First-principles data

When Zr3Hf3N4O6 (space group Cm) (+2% uniaxial strain parallel to [010]) is calculated with PET-MAD-S 1.6 (machine-learned potential), the volume is 14 Å³ per atom. When GeSi3O8 (space group Pmmm) (-0.5% uniaxial strain along [001]) is calculated with CHGNet 0.3.0+D3(BJ) (machine-learned potential), the volume is 8 Å³ per atom. When Zn4RbAs3 (space group P4/mmm) is calculated with GGA-PBE, the volume is 23 Å³ per atom. When it is measured, the volume is 22.52 Å³/atom (200 K, diffraction). We ran PET-OMat-S (machine-learned potential) on zinc-blende gallium monophosphide (space group F-43m) and found that its volume is 21 Å³ per atom. In the lab, it shows a volume of 20.24 Å³/atom (diffraction). When CoSc3B2C2 (space group Imm2) (ε_biax = -1% in the (010) plane) is calculated with GGA-PBEsol, the volume is 12 Å³ per atom. When PtAl (space group R-3m) is calculated with MACE-MPA-0 (machine-learned potential), the volume is 15 Å³ per atom. When Pb2MgSSe2 (space group P-3m1) is calculated with r²SCAN, the volume is 25 Å³ per atom. When PtFeGd (space group Imma) is calculated with PET-OMat-S (machine-learned potential), the volume is 18 Å³ per atom. We ran LDA on Ti3WO8 (space group C2/m) (ε_biax = +1% in the (001) plane) (remark: doubtful) and found that its volume is 10 Å³ per atom. When Pd2Ca2Ge (space group Fdd2) (ε_biax = -0.5% in the (100) plane) is calculated with CHGNet 0.3.0 (machine-learned potential), the volume is 22 Å³ per atom. When ordered InP0.8As0.2 (space group Imm2) is calculated with GFN1-xTB (tight binding), the volume is 27 Å³ per atom. When ordered Ga0.75Al0.25As (space group Pm) (ε_biax = -1% in the (001) plane) is calculated with GGA-PBEsol, the volume is 23 Å³ per atom. We ran GGA-PBE on lithium gallium disulfide (space group Pmmm) and found that its volume is 22 Å³ per atom. Measurements on LiGaS2 (Pna21) find a volume of 19.90 Å³/atom (diffraction). When LuY2O4Cl (space group P4/mmm) (at 3 GPa) is calculated with GGA-PBE, the volume is 16 Å³ per atom. When wurtzite boron monoarsenide (space group P63mc) is calculated with revTPSS, the volume is 14 Å³ per atom. When BAs (F-43m) is measured, the volume is 13.63 Å³/atom (diffraction). When SrSc2HfO6 (space group Imm2) (+0.75% biaxial strain in the (001) plane) is calculated with GGA-PBEsol, the volume is 13 Å³ per atom. When PtRb2H4 (space group I4/mmm) is calculated with r2SCAN+rVV10, the volume is 20 Å³ per atom. We ran GGA-PBE on TiMoNb3Ru5 (space group Pm) and found that its volume is 16 Å³ per atom. When Tl3AsSe2S (space group Cm) (+1.6% uniaxial strain parallel to [001]) is calculated with PET-OMAD-S (machine-learned potential), the volume is 27 Å³ per atom. We ran PBEsol+D3(BJ) on Al3InZn2O8 (space group Cm) (-1% uniaxial strain parallel to [100]) and found that its volume is 10 Å³ per atom. When fluorite-type cobalt disilicide is calculated with r²SCAN, the volume is 13 Å³ per atom. When it is measured, the volume is 12.87 Å³/atom (diffraction). When SnZn2Ag (space group F-43m) is calculated with GGA-PBEsol, the volume is 18 Å³ per atom. We ran PET-MAD-S 1.6 (machine-learned potential) on rubidium aluminate (space group Fd-3m) and found that its volume is 16 Å³ per atom. When it is measured, the volume is 15.47 Å³/atom (diffraction). When bismuthyl fluoride (space group Pbcm) is calculated with SevenNet-l3i5+D3(BJ) (machine-learned potential), the volume is 15 Å³ per atom. As measured, BiOF (P4/nmm) has a volume of 14.66 Å³/atom (diffraction). When beta-nickel monoaluminide (ε_biax = +1.6% in the (111) plane) is calculated with r²SCAN, the volume is 12 Å³ per atom. Experimentally, unstrained NiAl (Pm-3m) has a volume of 11.96 Å³/atom (diffraction). We ran GGA-PBEsol on WHf5N6 (space group P4/mmm) and found that its volume is 11 Å³ per atom. We ran r²SCAN on In3Sc2Y3N8 (space group Cm) (ε_biax = +2% in the (010) plane) and found that its volume is 14 Å³ per atom. When Fe5Pt3Ni2 (space group P4/mmm) is calculated with GGA-PBEsol, the volume is 12 Å³ per atom. We ran LDA on ordered NiGe0.25Si0.75 (space group Pm) (ε_biax = -2.4% in the (001) plane) and found that its volume is 12 Å³ per atom. We ran CHGNet 0.3.0 (machine-learned potential) on SrKCO3F (space group P-6m2) (+1.5% uniaxial strain parallel to [0001]) and found that its volume is 17 Å³ per atom. Experimentally, unstrained SrKCO3F (P-6m2) has a volume of 16.07 Å³/atom (293 K, diffraction). We ran MACE-MPA-0 (machine-learned potential) on Sr2PbO4 (space group Pbam) and found that its volume is 16 Å³ per atom. In experiments on it, the volume is 15.47 Å³/atom (diffraction). We ran GGA-PBEsol on AlInO3 (space group I4/mcm) and found that its volume is 10 Å³ per atom.